Computed values

compound; symmetry; case; measured; theory; remark; result
trinickel silicide; Pm3̄m; constrained to the Ni₃Ge lattice; -; PBE; -; min. optical phonon freq. at Γ (imag. as negative) 166.2 cm-1
Ba2RuSnO6; P4/mmm; -; -; MACE-MPA-0 (machine-learned potential); -; C44 75.92 GPa
Ti2Ni2AlSb; R3m; -; -; PET-OMat-S (machine-learned potential); -; C44 75.05 GPa
stannous oxide; -; two-dimensional (2D) nanosheet; -; vdW-DF-cx; -; min. optical phonon freq. at Γ (imag. as negative) 93.07 cm-1
2H-tin(IV) sulfide; -; +0.8% biaxial strain parallel to (0001); -; PBEsol+D3; -; mean atomic volume 21.9 Å³/atom
Cd₄Se₃S; Pm3̄m; +2% (001) biaxial strain, out-of-plane dimension fixed; -; PBEsol; -; "average distance from each atom to its closest neighbor 2.783 angstrom; shortest Cd nearest-neighbour distance 2.783 angstrom; longest Cd bond length in the first coordination shell 2.839 angstrom"
ZrTi3O8; C222; -; -; PBE; doubtful; mh* (harmonic average over directions) 2.585 m_e
MnAg₂Sn intermetallic; Fm3̄m; constrained to the MnRh₂Sn lattice; -; MACE-MPA-0 (machine-learned potential); -; "C11 178.5 GPa; C12 230.5 GPa; C44 104.8 GPa"
PdIn; Pm-3m; -; -; LAK; -; density of electronic states g(E) within roughly 0.2 eV on either side of the Fermi level 0.327 states/eV per atom
Sc4Mn7Al; P-3m1; -; -; LDA; -; density of electronic states g(E) within roughly 0.4 eV on either side of the Fermi level 1.135 states/eV per atom
barium strontium oxide BaSrO₂; R3̄m; -; -; r2SCAN; -; "min. optical phonon freq. at Γ (imag. as negative) 77.36 cm-1; average ε∞ 3.739"
Sr2HfSnO6; C2/m; -; -; LDA; -; formation energy per atom -3.16 eV per atom
potassium gold sulfide KAu₃S₂; C2/m; -; -; PBE; -; theoretical direct band gap 1.355 eV
GaSbCl; P3̄m1; -; -; PBE+D3(BJ); -; formation energy per atom -0.19 eV per atom
Pb2SSe; -; sheet; -; r2SCAN; -; ionization energy 4.41 eV
CsSrBr3; Pnma; -; -; PBE; -; "cell parameter a 8.552 angstrom; unit cell dimension b 11.92 angstrom; c-axis length 8.320 angstrom; D_calc 3.606 g/cc; average distance from each atom to its closest neighbor 3.184 angstrom; shortest Cs nearest-neighbour distance 3.694 angstrom"
hafnium zirconium selenide HfZr₃Se₈; Cmmm; -; -; MACE-MPA-0 (machine-learned potential); -; formation energy per atom -1.05 eV per atom
cadmium mercury sulfide CdHgS₂; P3m1; -2.4% biaxial strain parallel to (101̄0); -; Stillinger-Weber (force field); -; min. optical phonon freq. at Γ (imag. as negative) 74.32 cm-1
fcc niobium metal; -; -; Nb (Im-3m): volume 18.07 Å³/atom (diffraction); SevenNet-l3i5 (machine-learned potential); -; mean atomic volume 18.9 Å³/atom
Sn₂Ge₂SSe₃; Pm; at 4.5 GPa; -; rev-vdW-DF2; -; mean atomic volume 22.4 Å³/atom
FeCo₇ intermetallic; P4/mmm; -1% axial strain in the [100] direction; -; PBEsol; -; "density of electronic states g(E) within roughly 0.2 eV on either side of the Fermi level 1.113 states/eV per atom; spin polarization around the Fermi energy -64.20 %; highest spin magnetic moment among all atomic sites 2.531 μ_B; strain energy 0.555 meV atom⁻¹; uniaxial stress (tension positive) -1.550 GPa"
L12 Fe3Ni; Pm-3m; -1% uniaxial strain along [001]; -; PBEsol; -; "D_calc 8.936 g/cc; average distance from each atom to its closest neighbor 2.453 angstrom; shortest Ni nearest-neighbour distance 2.453 angstrom; longest Ni bond length in the first coordination shell 2.470 angstrom; avg. transverse strain εT 0.396 %"
Mn2Co2N; Cmmm; -; -; PET-OMat-S (machine-learned potential); -; min. optical phonon freq. at Γ (imag. as negative) 107.2 cm-1
chromium orthovanadate; Cmcm; constrained to the CrPO₄ lattice; -; HSEsol; -; net spin moment 0.50 μB per atom
GeSi₂O₆; C2; +1% biaxial strain parallel to (001); -; rigid-ion Morse (force field); -; "strain energy 0.632 meV atom⁻¹; average in-plane stress (tensile positive) 0.749 GPa"
gallium(III) antimonide; P4/nmm; -; GaSb (sphalerite, F-43m): band gap 0.72 eV; LDA; -; theoretical Eg 0.00 eV
GeSn₆C₇; R3m; -; -; PET-MAD-S 1.6 (machine-learned potential); doubtful: it includes the strain energy of another functional's geometry; formation energy per atom 1.10 eV per atom
Fe₂PtPd intermetallic; P4/mmm; -; -; PBEsol; without LO-TO splitting; maximum zone-center phonon frequency (no LO-TO splitting) 248 cm-1
Ge₃As₄; P4̄3m; -; -; LDA; -; "Hill shear modulus 33.13 GPa; E_Hill 83.65 GPa; C11 91.45 GPa; C12 42.23 GPa; C44 40.44 GPa; ν (Hill average) 0.262"
tungsten titanium oxide WTi₃O₈; C2/m; -; -; r2SCAN; -; net spin moment 0.17 μB per atom
TaNb₃C₂N₂; C2/m; +1.5% biaxial strain parallel to (100); -; AM05; -; mean atomic volume 11.0 Å³/atom
HfGeSi₂O₈; I4̄m2; -; -; mBJ; -; mh* (harmonic average over directions) 2.672 m_e